| Formula | Space group | System | Theory | Remark | Work function [eV] | experiment |
|---|---|---|---|---|---|---|
| S₂SiSnTe₂ | Pm | 2D sheet, 1 layer | LDA | doubtful | 5.4 | - |
| As₂CsFe₂(101) surface | I4/mmm | 3.6 Å film | PBEsol | - | 4.1 | As2CsFe2 (122-type iron arsenide, I4/mmm): work function 1.3 eV ((001) face, photoemission spectroscopy) |
| InSbTe₃ | R3m | 2D sheet, 3 layers | PBE+D3(BJ) | doubtful | 5.1 | - |
| As₂HfMo(010) surface | Imm2 | 5.3 Å film | PBEsol | - | 4.5 | - |
| C₂NbTi(101̄0) surface | R3̄m | 3.6 Å film | PBE | - | 3.6 | - |
| AuInNiSn(112̄0) surface | P3m1 | 4.1 Å film | r2SCAN | - | 4.4 | - |
| CTi | - | (001) surface slab, about 11 Å thick | PBE | - | 4.6 | - |
| C₃TaZr₂(101̄0) surface | P3̄m1 | 11.2 Å film | PBEsol | - | 3.6 | - |
| AsBrV | P3m1 | 2D sheet, 1 layer | PBE+D2 | doubtful | 4.4 | - |
| B2 MnNi(110) surface | Pm3̄m | 12.2 Å film | WC | - | 4.5 | - |
| Ag2CuSb | Pmn21 | (100) surface, 9.2 Å film | r2SCAN | - | 4.4 | - |
| CoPtSi₂(001) surface | P2₁ | 4.7 Å film | PBE | - | 5.0 | - |
| IrNiSi2 | Pmn21 | (100) surface, 5.2 Å film | vdW-DF-C09 | - | 4.8 | - |
| CoGePdSi(110) surface | P4mm | 9.3 Å film | LDA | - | 5.0 | - |
| K | Im-3m | (111) surface, 21.2 Å film | PBE | - | 2.2 | K (Im-3m): work function 2.15 eV (mean of several measurements) |
| InSb | - | (100) surface slab, about 12 Å thick, with P for the outermost Sb | r2SCAN | - | 4.9 | - |